Relaxed structures from a DFT study of Ca on Ge's site in GeO2 (P3121)

They can include metastable forms and reference structures, such as a clean host or a free molecule. Learned potentials proposed many of the starting structures, and made any amorphous part.

A periodic cell (CaGe23O48, charge +3, net moment 1 μB), relaxed in DD-RSH-CAM with forces of up to 0.87 eV/Å left:
72
Lattice="-4.9875 -8.6387 0 -9.9751 0 0 0 0 -11.3487" pbc="T T T"
Ge -8.593 -6.177 -11.321
Ge -1.139 -1.95 -11.238
O -7.108 -0.667 -11.173
O -4.078 -4.575 -10.804
O -1.801 -0.429 -10.801
O -9.236 -4.71 -10.744
Ca -11.266 -7.421 -10.254
O -8.789 -7.341 -10.045
O -6.298 -3.127 -10.048
O -11.059 -2.919 -9.823
Ge -5.187 -4.315 -9.495
Ge -7.741 -8.599 -9.444
Ge -10.118 -4.255 -9.325
O -8.313 -1.261 -9.205
O -6.049 -5.72 -9.05
O -9.32 -0.667 -9.137
O -3.79 -1.236 -8.971
O -11.102 -5.572 -8.842
O -11.671 -8.069 -8.279
O -6.82 -8.124 -8.082
O -8.997 -3.987 -8.056
O -4.315 -3.813 -8.119
Ge -6.081 -6.653 -7.603
Ge -3.701 -2.296 -7.623
Ge -11.159 -6.728 -7.456
O -2.079 -2.517 -7.1
O -4.52 -6.886 -6.963
O -9.521 -6.898 -6.92
Ge -8.637 -3.27 -6.578
O -6.989 -2.946 -6.481
O -6.998 -5.927 -6.318
O -12.005 -5.968 -6.17
O -4.518 -1.663 -6.249
O -9.57 -1.949 -6.073
Ge -8.535 -6.315 -5.698
Ge -1.28 -1.952 -5.711
Ge -3.625 -6.279 -5.639
Ge -6.014 -1.926 -5.489
O -9.114 -4.596 -5.314
O -1.76 -0.413 -5.15
O -6.723 -0.43 -5.081
O -4.189 -4.765 -5.022
O -11.405 -3.101 -4.415
O -13.698 -7.332 -4.277
O -8.588 -7.225 -4.248
O -5.854 -2.801 -3.995
Ge -10.27 -4.263 -3.937
Ge -12.719 -8.636 -3.759
Ge -7.665 -8.61 -3.778
Ge -5.182 -4.329 -3.726
O -11.005 -5.753 -3.557
O -6.312 -5.503 -3.247
O -8.694 -1.317 -3.248
O -3.622 -1.3 -3.218
O -9.374 -3.88 -2.551
O -11.74 -8.151 -2.411
O -6.707 -8.177 -2.421
O -4.111 -3.993 -2.229
Ge -11.056 -6.621 -2.09
Ge -6.197 -6.629 -1.942
Ge -8.714 -2.417 -1.934
Ge -3.628 -2.255 -1.814
O -4.552 -6.633 -1.45
O -7.149 -2.91 -1.415
O -9.673 -6.91 -1.125
O -2.147 -2.684 -1.103
O -12.038 -5.795 -0.887
Ge -3.689 -5.263 -0.942
O -4.739 -1.714 -0.651
O -7.034 -5.99 -0.593
O -9.579 -1.775 -0.61
Ge -6.296 -2.208 -0.122

A periodic cell (CaGe23O48, charge +2), relaxed in DD-RSH-CAM with forces of up to 0.58 eV/Å left:
72
Lattice="-4.9875 -8.6387 0 -9.9751 0 0 0 0 -11.3487" pbc="T T T"
Ge -11.115 -2.168 -11.237
O -6.972 -0.579 -11.178
O -8.277 -0.213 -10.758
O -9.213 -4.893 -10.714
O -4.098 -4.922 -10.692
O -1.478 -0.623 -10.56
O -13.116 -7.595 -10.28
O -8.539 -7.474 -10.127
O -6.303 -3.189 -10.145
O -11.284 -3.299 -9.947
Ca -10.662 -8.276 -9.633
Ge -5.238 -4.393 -9.521
Ge -10.253 -4.549 -9.388
Ge -2.527 -0.024 -9.371
O -6.174 -5.71 -8.959
O -11.08 -5.965 -8.854
O -3.819 -1.092 -8.888
O -4.399 -3.753 -8.175
O -9.275 -4.021 -8.077
O -6.715 -8.149 -7.956
O -11.608 -8.368 -7.751
Ge -3.828 -2.262 -7.588
Ge -6.058 -6.623 -7.508
Ge -11.199 -6.832 -7.276
O -2.214 -2.451 -7.055
O -9.501 -6.867 -6.876
O -4.47 -6.777 -6.93
Ge -8.836 -3.24 -6.657
O -7.209 -2.805 -6.733
O -4.703 -1.655 -6.256
O -6.983 -5.896 -6.241
O -12.009 -5.886 -6.1
O -9.728 -1.921 -6.071
Ge -8.536 -6.246 -5.653
Ge -3.649 -6.151 -5.555
Ge -6.264 -1.887 -5.61
Ge -1.421 -1.908 -5.644
O -9.213 -4.556 -5.354
O -4.246 -4.625 -5.061
O -6.898 -0.404 -5.061
O -1.903 -0.382 -5.067
O -11.503 -3.098 -4.387
O -13.755 -7.232 -4.224
O -8.62 -7.096 -4.181
O -6.244 -2.903 -4.214
Ge -10.368 -4.277 -3.943
Ge -12.802 -8.559 -3.701
Ge -7.749 -8.503 -3.665
Ge -5.236 -4.191 -3.727
O -11.072 -5.745 -3.473
O -6.173 -5.544 -3.242
O -8.854 -1.169 -3.136
O -3.804 -1.104 -3.119
O -9.321 -3.882 -2.676
O -11.725 -8.145 -2.422
O -6.703 -8.118 -2.37
O -4.296 -3.746 -2.356
Ge -10.993 -6.656 -2.009
Ge -8.743 -2.431 -1.991
Ge -6.035 -6.611 -1.914
Ge -3.725 -2.224 -1.818
O -7.132 -2.836 -1.542
O -4.438 -6.912 -1.376
O -9.435 -6.931 -1.333
O -2.148 -2.488 -1.229
O -11.879 -5.894 -0.735
O -6.896 -5.975 -0.555
O -9.526 -2.127 -0.506
O -4.742 -1.683 -0.518
Ge -6.343 -2.216 -0.189
Ge -13.435 -6.29 -0.13
Ge -8.49 -6.273 -0.045

A periodic cell (CaGe23O48), relaxed in DD-RSH-CAM with forces of up to 0.30 eV/Å left:
72
Lattice="-4.9875 -8.6387 0 -9.9751 0 0 0 0 -11.3487" pbc="T T T"
Ge -11.183 -2.163 -11.3
O -4.429 -4.395 -11.066
Ge -6.063 -1.636 -10.968
O -8.992 -4.698 -10.697
O -1.524 -0.599 -10.623
O -6.644 -0.071 -10.199
O -8.611 -7.399 -10.1
O -11.294 -3.318 -10.046
O -3.906 -6.668 -9.895
O -6.038 -2.75 -9.701
Ca -9.211 -0.081 -9.562
Ge -5.137 -4.215 -9.507
Ge -2.656 -0.003 -9.467
Ge -10.094 -4.385 -9.401
O -11.002 -5.863 -9.248
O -8.96 -2.125 -9.036
O -6.288 -5.343 -8.894
O -11.625 -8.571 -8.763
O -3.626 -1.244 -8.832
O -6.496 -8.065 -8.322
O -4.035 -3.921 -8.21
Ge -11.069 -6.987 -7.993
O -9.424 -4.303 -7.805
Ge -6.18 -6.503 -7.641
Ge -3.571 -2.411 -7.557
Ge -8.696 -2.743 -7.499
O -9.571 -7.185 -7.136
O -4.636 -6.873 -7.02
O -7.07 -2.816 -6.942
O -1.99 -2.609 -6.935
O -12.032 -6.474 -6.647
O -7.183 -6.076 -6.338
O -4.559 -1.848 -6.281
O -9.469 -1.819 -6.234
Ge -13.524 -6.361 -5.807
Ge -8.786 -6.38 -5.808
Ge -6.149 -2.099 -5.694
Ge -11.061 -1.963 -5.62
O -9.283 -4.858 -5.166
O -3.994 -4.828 -5.131
O -6.684 -0.575 -5.117
O -1.772 -0.474 -5.121
O -13.575 -7.395 -4.437
O -8.772 -7.403 -4.419
O -6.144 -3.162 -4.355
O -11.046 -2.954 -4.221
Ge -12.589 -8.632 -3.785
Ge -7.752 -8.631 -3.797
Ge -5.061 -4.377 -3.835
Ge -10.046 -4.263 -3.746
O -6.054 -5.689 -3.36
O -11.127 -5.476 -3.223
O -3.779 -1.234 -3.185
O -8.605 -1.219 -3.13
O -6.773 -8.156 -2.461
O -11.659 -8.063 -2.455
O -8.989 -3.796 -2.445
O -4.312 -3.779 -2.408
Ge -6.074 -6.673 -1.955
Ge -11.138 -6.533 -1.877
Ge -8.543 -2.266 -1.771
Ge -3.783 -2.259 -1.802
O -9.548 -6.774 -1.285
O -4.488 -6.835 -1.333
O -2.178 -2.573 -1.28
O -7.04 -2.145 -0.952
O -6.979 -6.024 -0.643
O -12.069 -5.815 -0.643
O -9.617 -1.771 -0.528
O -4.555 -1.469 -0.454
Ge -8.556 -6.214 -0.011
Ge -3.702 -5.951 -0.04

A periodic cell (CaGe23O48, charge -1, net moment 1 μB), relaxed in DD-RSH-CAM with forces of up to 0.17 eV/Å left:
72
Lattice="-4.9875 -8.6387 0 -9.9751 0 0 0 0 -11.3487" pbc="T T T"
O -4.37 -4.235 -11.276
Ge -11.087 -2.123 -11.261
Ge -6.087 -2.022 -11.302
O -6.821 -0.452 -10.845
O -9.177 -4.821 -10.73
O -1.605 -0.572 -10.718
O -8.628 -7.435 -10.069
O -4.18 -6.247 -9.963
O -11.262 -3.286 -10.012
O -6.061 -2.982 -9.909
Ge -5.05 -4.434 -9.622
Ge -2.611 -0.008 -9.451
Ge -10.2 -4.488 -9.369
Ca -13.489 -8.249 -9.151
O -11.11 -5.871 -8.937
O -9.058 -1.637 -8.95
O -3.626 -1.24 -8.867
O -6.323 -5.33 -8.82
O -4.018 -3.937 -8.316
O -6.537 -8.05 -8.242
O -11.774 -8.33 -7.882
O -9.326 -4.125 -7.935
Ge -6.107 -6.508 -7.607
Ge -8.716 -2.531 -7.586
Ge -3.613 -2.43 -7.629
Ge -11.052 -6.879 -7.516
O -4.467 -6.84 -7.128
O -9.414 -6.982 -6.965
O -7.105 -2.722 -6.994
O -2.029 -2.61 -6.995
O -4.57 -1.871 -6.321
O -6.946 -6.095 -6.174
O -11.913 -6.038 -6.232
O -9.486 -1.885 -6.15
Ge -6.183 -2.009 -5.758
Ge -13.524 -6.309 -5.748
Ge -8.566 -6.306 -5.651
Ge -11.106 -2.027 -5.66
O -4.227 -4.834 -5.19
O -9.166 -4.803 -5.093
O -6.663 -0.513 -5.065
O -1.72 -0.503 -5.132
O -13.676 -7.423 -4.436
O -6.186 -3.046 -4.371
O -8.631 -7.357 -4.287
O -11.217 -3.089 -4.305
Ge -5.182 -4.321 -3.86
Ge -10.181 -4.349 -3.792
Ge -7.698 -0.032 -3.791
Ge -2.664 -0.027 -3.782
O -11.178 -5.64 -3.269
O -6.222 -5.562 -3.283
O -8.692 -1.3 -3.196
O -3.643 -1.307 -3.23
O -6.649 -8.182 -2.467
O -4.172 -3.862 -2.544
O -11.801 -8.149 -2.404
O -9.218 -3.896 -2.438
Ge -6.118 -6.64 -1.956
Ge -11.144 -6.653 -1.886
Ge -8.615 -2.396 -1.872
Ge -3.639 -2.37 -1.872
O -4.49 -6.758 -1.429
O -9.55 -6.897 -1.314
O -7.021 -2.606 -1.281
O -2.058 -2.622 -1.264
O -4.58 -1.594 -0.663
O -7.018 -6.071 -0.607
O -12.025 -5.937 -0.594
O -9.522 -1.827 -0.54
Ge -3.717 -5.808 -0.209
Ge -8.607 -6.302 -0.003
